1. LiRbGeF$_{6}$ (P312), applied [0001]–[1-100] shear of +1.2%: HSE06 hybrid DFT computed minimum direct band gap 8.760 eV
2. Ni$_{3}$Ti$_{2}$ZrSi$_{3}$ (P3m1), constrained to the ZrTi$_{2}$Pt$_{3}$Si$_{3}$ lattice: DFT (PBEsol) (remark: without LO-TO splitting) highest Γ-point phonon frequency 275 cm^-1
3. hexagonal NbB$_{2}$, applied [11-20]–[0001] shear of +3.6%: BLYP electronic density of states near the Fermi level (within about 0.2 eV) 0.380 states/eV per atom, ⟨v$_{F}$⟩ 7.560 10⁵ m/s, E(ε) − E(0) 7.115 meV per atom, shear stress 6.503 GPa
4. CoAuNa$_{2}$O$_{4}$ (Cm), ε$_{biax}$ = -0.75% in the (100) plane: r2SCAN meta-GGA maximum zone-centre phonon frequency ω$_{max}$ of the modelled cell 674.5 cm^-1, maximum local spin moment 1.620 μ_B, E(ε) − E(0) 0.527 meV per atom, ⟨σ$_{∥}$⟩ (tension positive) -0.828 GPa
5. GaCdBaGe$_{2}$ (I-4m2): DFT (PBEsol) computed bandgap energy 0.0 eV
6. Ni3Sn (P63/mmc): DFT (PBEsol) phonon resistivity ρ$_{ph}$ perpendicular to c at T = 300 K 16.34 μΩ-cm, phonon contribution to the c-axis resistivity at 300 K 6.478 μΩ-cm, λ$_{ep}$ 0.148, electron mean free path at 300 K 12.93 nm [experiment: resistivity = 6.5 μΩ cm (single crystal, 300 K, resistivity with current along c)]
7. K2Sb2SSe3 (P1): GAM bulk modulus B 12 GPa
8. Li$_{2}$CsAs (R-3m): r2SCAN meta-GGA enthalpy of formation -0.7 eV per atom
9. Gd3YO4F4 (Cm): DFT (PBEsol) (remark: doubtful) direction-averaged hole mass m$_{h}$ (harmonic mean) 1.758 mₑ
10. Pb$_{3}$Ge$_{2}$Si (Imm2): PET-MAD-S 1.6 (machine-learned potential) G$_{VRH}$ 21.14 GPa, VRH-averaged elastic modulus E 54.87 GPa, Poisson's ratio from the Hill-averaged bulk and shear moduli 0.297, longitudinal sound speed in the polycrystalline material 3.224 km s⁻¹, transverse wave speed c$_{T}$ in a polycrystalline solid 1.731 km s⁻¹, Debye temperature Θ$_{D}$ from the average sound velocity 182.8 K
11. W$_{2}$GeC (P6$_{3}$/mmc): vdW-DF2 lowest zone-center optical phonon frequency (negative if imaginary) 50.40 cm^-1
12. Ba2As2O7 (Imma): DFT (PBEsol) volume per atom 13 Å³ per atom
13. Rh$_{2}$Mg$_{2}$P (P4/mbm): PBEsol+DMFT largest long-lived d-shell local moment in the paramagnetic state 0.045 μ_B, maximum equal-time d-shell moment 1.068 μ_B, mass enhancement m*/m 1.062
14. In$_{2}$Ba$_{3}$O$_{6}$ (I4/mmm), ε$_{biax}$ = -2% in the (110) plane: r2SCAN meta-GGA out-of-plane strain normal to (110) 1.268 %
15. MgTaPd6 (P4/mmm): SG4 electronic density of states near the Fermi level (within about 0.2 eV) 0.457 states/eV per atom
16. Al$_{2}$InP$_{3}$ (P3m1), ε$_{biax}$ = +0.5% in the (0001) plane: HSE06 hybrid DFT computed minimum direct band gap 2.749 eV